DFT results

With PBE0, we obtain for Gd3Ga5O12 (space group Ia-3d) a calculated minimum direct energy gap of 5.89 eV. In the lab, it shows a band gap of 5.7 eV (garnet, 298 K).
With r2SCANh, we obtain for beta-manganous sulfide (space group F-43m) a calculated minimum direct energy gap of 3.24 eV.
With evGW0, we obtain for bismuth tungsten oxide (Bi₂WO₆) (space group Pca2₁) (single point on the r2SCAN geometry) a calculated minimum direct energy gap of 3.92 eV.
With optB86b-vdW, we obtain for cubic strontium difluoride (space group Fm-3m) a calculated minimum direct energy gap of 6.95 eV.
Calculations on CaTe₂O₅ (space group P2₁/c) with HSEsol yield a calculated minimum direct energy gap of 4.78 eV.
With HLE17, we obtain for CdSc2S4 (space group Fd-3m) (on the r2SCAN structure) a calculated minimum direct energy gap of 1.60 eV. Experimentally, it has an optical gap of 2.3 eV (spinel, optical absorption).
With HSEsol, we obtain for Tl6SeI4 (space group P4/mnc) a calculated minimum direct energy gap of 1.83 eV. When it is measured, the optical gap is 1.86 eV (at an unstated temperature).
Calculations on rock-salt sodium iodide with PBE0 yield a calculated minimum direct energy gap of 5.33 eV. In the lab, NaI (Fm-3m) shows a band gap of 5.9 eV.
With DFT (PBE), we obtain for Ba2InSbSe5 (space group Cmc21) a calculated minimum direct energy gap of 1.21 eV.
With DFT (PBEsol), we obtain for cadmium(II) telluride (CdTe) a calculated minimum direct energy gap of 0.64 eV. In experiments on it, the band gap is 1.44 eV (cubic, direct).
Calculations on CaTaO2N (space group Pmc21) (on the r2SCAN structure) with r2SCANh yield a calculated minimum direct energy gap of 2.69 eV. In the lab, CaTaO2N (Pnma) shows an optical gap of 2.48 eV (powder, 298 K, approximate absorption onset, UV-Vis reflectance).
With an optimally tuned hybrid with spin-orbit coupling, we obtain for orthorhombic molybdic anhydride (at the r2SCAN+rVV10 geometry) a calculated minimum direct energy gap of 4.52 eV. In the lab, MoO3 (orthorhombic alpha-MoO3, Pnma) shows a smallest direct gap of 3.2 eV (nanostructure, diffuse reflectance spectroscopy).